[DFT-HSE06] WNb3C2N2 [P3m1, no. 156]: elastic constant C33 = 889.2 GPa, elastic constant C44 = 196.3 GPa, Poisson's ratio (Hill average) = 0.229, longitudinal speed of sound in a polycrystal = 8.093 km/s, transverse speed of sound in a polycrystal = 4.801 km/s, elastic Debye temperature = 717.4 K
[DFT-PBEsol] PbGa2 [I4/mmm, no. 139]: elastic constant C33 = 61.74 GPa, elastic constant C44 = 11.49 GPa, Poisson's ratio (Hill average) = 0.422, longitudinal speed of sound in a polycrystal = 2.724 km/s, transverse speed of sound in a polycrystal = 0.999 km/s, elastic Debye temperature = 120.2 K
[DFT-HSE06] Hf5IrGa2 [I4/mmm, no. 139]: elastic constant C33 = 156.1 GPa, elastic constant C44 = 82.18 GPa, Poisson's ratio (Hill average) = 0.315, longitudinal speed of sound in a polycrystal = 3.919 km/s, transverse speed of sound in a polycrystal = 2.039 km/s, elastic Debye temperature = 255.5 K
[DFT-PBEsol] NbPt6Sn [P4/mmm, no. 123]: elastic constant C33 = 329.7 GPa, elastic constant C44 = 68.18 GPa, Poisson's ratio (Hill average) = 0.357, longitudinal speed of sound in a polycrystal = 4.369 km/s, transverse speed of sound in a polycrystal = 2.060 km/s, elastic Debye temperature = 275.1 K
[DFT-r2SCAN] TiCo2Al5 [I4/mmm, no. 139]: elastic constant C33 = 222.5 GPa, elastic constant C44 = 115.6 GPa, Poisson's ratio (Hill average) = 0.205, longitudinal speed of sound in a polycrystal = 7.785 km/s, transverse speed of sound in a polycrystal = 4.742 km/s, elastic Debye temperature = 654.8 K
[DFT-r2SCAN] Ag8Ge [I4/mmm]: elastic constant C33 = 123.3 GPa, elastic constant C44 = 41.92 GPa, Poisson's ratio (Hill average) = 0.376, longitudinal speed of sound in a polycrystal = 3.703 km/s, transverse speed of sound in a polycrystal = 1.651 km/s, elastic Debye temperature = 214.5 K
[DFT-r2SCAN] manganese distannide [I4/mmm, no. 139] (remark: not the ground state): elastic constant C33 = 42.71 GPa, elastic constant C44 = -68.81 GPa, largest spin moment on one atom = 4.082 μB [expt.: MnSn2 (tetragonal, I4/mcm): ordered moment = 2.33 μB (for Mn, 4.2 K)]
[PBEsol+D3(BJ)] CuInSiTe4 [I-4]: elastic constant C33 = 49.12 GPa, elastic constant C44 = 29.43 GPa, Poisson's ratio (Hill average) = 0.307, longitudinal speed of sound in a polycrystal = 3.283 km/s, transverse speed of sound in a polycrystal = 1.733 km/s, elastic Debye temperature = 187.1 K
[rev-vdW-DF2] Mo2SSe3 [P3m1, no. 156]: elastic constant C33 = 51.39 GPa, elastic constant C44 = 17.33 GPa, Poisson's ratio (Hill average) = 0.212
[DFT (LDA)] cinnabar (mercuric sulfide): elastic constant C33 = 67.50 GPa, elastic constant C44 = 23.00 GPa, Poisson's ratio (Hill average) = 0.282 [expt.: C33 = 50.92 GPa (cinnabar, single crystal), C44 = 21.4 GPa (α (cinnabar), single crystal, constant electric field)]
[DFT-PBEsol] Mg3TaAu4 [P4/mmm, no. 123]: elastic constant C33 = 130.0 GPa, elastic constant C44 = 76.69 GPa, Poisson's ratio (Hill average) = 0.334, longitudinal speed of sound in a polycrystal = 3.683 km/s, transverse speed of sound in a polycrystal = 1.839 km/s, elastic Debye temperature = 238.3 K
[DFT-PBEsol] CaLa2Ag6 [P6/mmm, no. 191]: elastic constant C33 = 44.77 GPa, elastic constant C44 = 20.04 GPa, Poisson's ratio (Hill average) = 0.364, longitudinal speed of sound in a polycrystal = 3.174 km/s, transverse speed of sound in a polycrystal = 1.466 km/s, elastic Debye temperature = 172.6 K
[DFT-r2SCAN] CdGeS2 [P4/mmm, no. 123]: elastic constant C33 = 156.6 GPa, elastic constant C44 = 32.45 GPa, Poisson's ratio (Hill average) = 0.267, longitudinal speed of sound in a polycrystal = 5.045 km/s, transverse speed of sound in a polycrystal = 2.844 km/s, elastic Debye temperature = 347.1 K
[DFT-HSE06] strontium hexafluorogermanate [R-3m, no. 166]: elastic constant C33 = 128.1 GPa, elastic constant C44 = 24.32 GPa, Poisson's ratio (Hill average) = 0.359, longitudinal speed of sound in a polycrystal = 4.385 km/s, transverse speed of sound in a polycrystal = 2.054 km/s, elastic Debye temperature = 295.0 K
[BEEF-vdW] LaZnPS [R-3m, no. 166]: elastic constant C33 = 71.74 GPa, elastic constant C44 = 25.43 GPa, Poisson's ratio (Hill average) = 0.362, longitudinal speed of sound in a polycrystal = 4.126 km/s, transverse speed of sound in a polycrystal = 1.919 km/s, elastic Debye temperature = 223.7 K
[DFT-r2SCAN] MnPd3 [P6_3/mmc, no. 194]: elastic constant C33 = 254.6 GPa, elastic constant C44 = 37.70 GPa, largest spin moment on one atom = 4.292 μB, Poisson's ratio (Hill average) = 0.370, longitudinal speed of sound in a polycrystal = 4.617 km/s, transverse speed of sound in a polycrystal = 2.099 km/s [expt.: MnPd3 (I4/mmm): ordered moment = 4 μB (powder, for Mn, neutron diffraction)]
[DFT-PBEsol] In8P7Sb [P-4m2, no. 115]: elastic constant C33 = 88.83 GPa, elastic constant C44 = 40.03 GPa, Poisson's ratio (Hill average) = 0.292, Vickers hardness (empirical estimate) = 4.573 GPa, longitudinal speed of sound in a polycrystal = 4.571 km/s, transverse speed of sound in a polycrystal = 2.476 km/s
[DFT-PBEsol] Ba2NbO4 [I4/mmm]: elastic constant C33 = 204.8 GPa, elastic constant C44 = 39.62 GPa, Poisson's ratio (Hill average) = 0.308, longitudinal speed of sound in a polycrystal = 5.483 km/s, transverse speed of sound in a polycrystal = 2.887 km/s, elastic Debye temperature = 383.9 K
[DFT-r2SCAN] YAgSi [P6_3/mmc, no. 194]: elastic constant C33 = 111.9 GPa, elastic constant C44 = 51.22 GPa, Poisson's ratio (Hill average) = 0.262, longitudinal speed of sound in a polycrystal = 5.192 km/s, transverse speed of sound in a polycrystal = 2.950 km/s, elastic Debye temperature = 355.5 K
[DFT-PBEsol] Ti4IrNi3 [R-3m, no. 166]: elastic constant C33 = 266.8 GPa, elastic constant C44 = 20.83 GPa, Poisson's ratio (Hill average) = 0.411, longitudinal speed of sound in a polycrystal = 5.264 km/s, transverse speed of sound in a polycrystal = 2.049 km/s, elastic Debye temperature = 290.5 K
[DFT-r2SCAN] Cs3ClBr2 [P-3m1]: elastic constant C33 = 16.47 GPa, elastic constant C44 = 9.88 GPa, Poisson's ratio (Hill average) = 0.308, longitudinal speed of sound in a polycrystal = 2.401 km/s, transverse speed of sound in a polycrystal = 1.264 km/s, elastic Debye temperature = 116.8 K
[DFT-HSE06] Cs2CeBr6 [P-3m1], on the lattice of Cs2CeCl6: elastic constant C33 = 38.22 GPa, elastic constant C44 = 6.90 GPa, Poisson's ratio (Hill average) = 0.327, longitudinal speed of sound in a polycrystal = 2.743 km/s, transverse speed of sound in a polycrystal = 1.390 km/s, elastic Debye temperature = 142.6 K
[DFT-HSE06] Pd5AuSn3 [P6_3/mcm, no. 193]: elastic constant C33 = 212.5 GPa, elastic constant C44 = 30.55 GPa, Poisson's ratio (Hill average) = 0.368, longitudinal speed of sound in a polycrystal = 4.174 km/s, transverse speed of sound in a polycrystal = 1.906 km/s, elastic Debye temperature = 248.5 K
[DFT-PBEsol] Co2PtAl3 [P4/mmm]: elastic constant C33 = 251.4 GPa, elastic constant C44 = 114.1 GPa, Poisson's ratio (Hill average) = 0.285, longitudinal speed of sound in a polycrystal = 6.114 km/s, transverse speed of sound in a polycrystal = 3.355 km/s, elastic Debye temperature = 481.7 K